Simulation summary

Compound	Symmetry	Case	measured	Functional	Remark	Volume [Å3/atom]
Cd₂Zn₃S₃Se₂	R3m, No. 160	+1.6% biaxial strain in the (0001) plane	-	LDA	-	22
SbAlO3	P4mm	at 1 GPa	-	rev-vdW-DF2	-	11
SnReS₂Se₂	P3m1, No. 156	-	-	r²SCAN+rVV10	-	22
wurtzite zinc(II) selenide	P6₃mc, No. 186	-3% biaxial strain in the (0001) plane	unstrained ZnSe (P63mc): volume = 22.39 Å³/atom (diffraction)	PBE	-	23
BaSnS2	P21/c	+2% uniaxial strain along [010]	unstrained BaSnS2 (P21/c): volume = 28.57 Å³/atom (diffraction)	MACE-MPA-0 (machine-learned potential)	-	31
ordered Mg₀.₂Hg₀.₈S	I4̄m2, No. 119	-	-	r2SCAN	-	25
2H-BaMnO3	P63/mmc	+1% biaxial strain in the (10-10) plane	unstrained BaMnO3 (P63/mmc): volume = 13.54 Å³/atom (diffraction)	PBEsol	not the ground state	14
B2 NiGa	-	-3% biaxial strain in the (110) plane	unstrained NiGa (Pm-3m): volume = 12.09 Å³/atom (diffraction)	vdW-DF2	-	14
zinc silicon diphosphide	P3m1, No. 156	-	-	PET-OMAD-S (machine-learned potential)	-	19
In4PO4Cl	C2/m	-	-	PBE	-	18
Sr2ZrTiO6	P4/mmm	-	-	PBEsol	-	13
Co₄Cu₃Al₇	P3m1, No. 156	-	-	EAM (force field)	doubtful: it relaxed to a cell whose proportions differ from the given one's by over 8%	14
GeSb2Te4	I-4m2	at 2 GPa	-	PBE	-	31
Pt2CuAl2	P3m1	-	-	PBE	-	16
Co₅Ru₃	P6̄m2, No. 187	-	-	PET-OMat-S (machine-learned potential)	-	12
Mg4SnSiO8	F-43m	-	-	r2SCAN	-	10